Simulation summary

We ran LDA on PdNi<sub>3</sub>Mn<sub>4</sub> (Im-3m) and found that its volume is 11.7 Å³/atom.
We ran PBEsol on tetragonal WSi<sub>2</sub> (I4/mmm) and found that its volume is 13.3 Å³/atom. In experiments on WSi2 (I4/mmm), the volume is 13.48 Å³/atom (diffraction).
When TaGaCl<sub>8</sub> (P2) is calculated with PBE+D3(BJ), the volume is 27.6 Å³/atom.
We ran PBE+D3(BJ) on Ge<sub>2</sub>S<sub>2</sub>SeTe (P3m1) and found that its volume is 21.9 Å³/atom.
When FeBi<sub>2</sub>ScO<sub>6</sub> (R3) (+1.5% [0001] uniaxial strain) is calculated with PBEsol (remark: not the ground state), the volume is 13.1 Å³/atom.
We ran PET-OMat-S (machine-learned potential) on AlLu<sub>4</sub>LiS<sub>8</sub> (F-43m) and found that its volume is 22.8 Å³/atom.
We ran PET-OMat-S (machine-learned potential) on TaNbO4 (Pmmm) and found that its volume is 12.1 Å³/atom.
We ran AM05 on ZnTe (P6<sub>3</sub>mc) (initial structure: P63mc, variant 2) and found that its volume is 28.1 Å³/atom. Measurements on ZnTe (F-43m) find a volume of 28.22 Å³/atom (diffraction).
We ran PBE on Ti<sub>4</sub>CN<sub>3</sub> (P4/mmm) (+2% [001] uniaxial strain) and found that its volume is 9.9 Å³/atom.
When AlN (P63/mmc) (+1.5% uniaxial strain along [11-20]) is calculated with PBE, the volume is 8.7 Å³/atom. In the lab, unstrained AlN (P63mc) shows a volume of 10.43 Å³/atom (diffraction).
We ran rigid-ion Morse (force field) on Sr3SnTi2O9 (P4/mmm) and found that its volume is 12.5 Å³/atom.
When Ga<sub>3</sub>Tl<sub>5</sub> (C2/m) is calculated with PET-OMAD-S (machine-learned potential) (remark: doubtful: it relaxed to a cell whose proportions differ from the given one's by over 8%), the volume is 25.1 Å³/atom.
We ran PBE on Ni<sub>2</sub>PtHo<sub>3</sub>Si<sub>3</sub> (P-62m) and found that its volume is 17.3 Å³/atom.
We ran r2SCAN on Hg<sub>7</sub>MgO<sub>8</sub> (P3m1) and found that its volume is 16.7 Å³/atom.
When rutile MnF<sub>2</sub> is calculated with LDA+U (remark: not the ground state), the volume is 12.5 Å³/atom. As measured, it has a volume of 13.11 Å³/atom (diffraction).
When TaZrHfN<sub>3</sub> (P3m1) is calculated with PBEsol, the volume is 11.2 Å³/atom.
We ran r2SCAN+D3(BJ) on Zn<sub>3</sub>MgO<sub>4</sub> (Amm2) (-2.4% [010] uniaxial strain) and found that its volume is 11.6 Å³/atom.
When ZnMgHg<sub>2</sub>Cd<sub>6</sub>Te<sub>10</sub> (Pm) ((001) plane strained biaxially by -2%) is calculated with PBE, the volume is 34.6 Å³/atom.
We ran PBE on simple cubic Ge (Pm-3m) and found that its volume is 19.9 Å³/atom. When Ge (Fd-3m) is measured, the volume is 22.63 Å³/atom (298 K, diffraction).
When AuCu3Sn4 (C2/m) is calculated with PBEsol, the volume is 19.3 Å³/atom.
We ran PET-OMat-S (machine-learned potential) on Sb2FeNiS2 (Pm) and found that its volume is 17.7 Å³/atom.
We ran PET-MAD-S 1.6 (machine-learned potential) on NbCu5 (P6322) and found that its volume is 12.7 Å³/atom.
We ran PBEsol on β-MoSi<sub>2</sub> (P6<sub>2</sub>22) and found that its volume is 13.2 Å³/atom. When MoSi2 (I4/mmm) is measured, the volume is 13.42 Å³/atom (diffraction).
We ran LDA on Bi<sub>2</sub>Ca<sub>2</sub>Se<sub>5</sub> (P-3m1) and found that its volume is 26.2 Å³/atom.
We ran SevenNet-0 (machine-learned potential) on NaH6SO6F (R3) and found that its volume is 8.4 Å³/atom.
When PtTiTe<sub>4</sub> (P2/m) is calculated with rev-vdW-DF2, the volume is 26.6 Å³/atom.
When Al<sub>2</sub>GaNAs<sub>2</sub> (P3m1) is calculated with WC, the volume is 18.7 Å³/atom.
When CdTe5 (Pmna) is calculated with PET-OMAD-S (machine-learned potential), the volume is 30.6 Å³/atom.
When GaI3O9 (P63) is calculated with PBE, the volume is 15.5 Å³/atom. In experiments on it, the volume is 14.56 Å³/atom (290 K, diffraction).
We ran PBEsol on Ni<sub>3</sub>PtSiGe<sub>3</sub> (Pm) (-1.6% [001] uniaxial strain) and found that its volume is 13.6 Å³/atom.
When AlNiCoFe (P4mm) is calculated with MACE-MPA-0 (machine-learned potential), the volume is 11.8 Å³/atom.
When Al<sub>2</sub>YLuO<sub>6</sub> (P4/mmm) is calculated with PBEsol, the volume is 9.9 Å³/atom.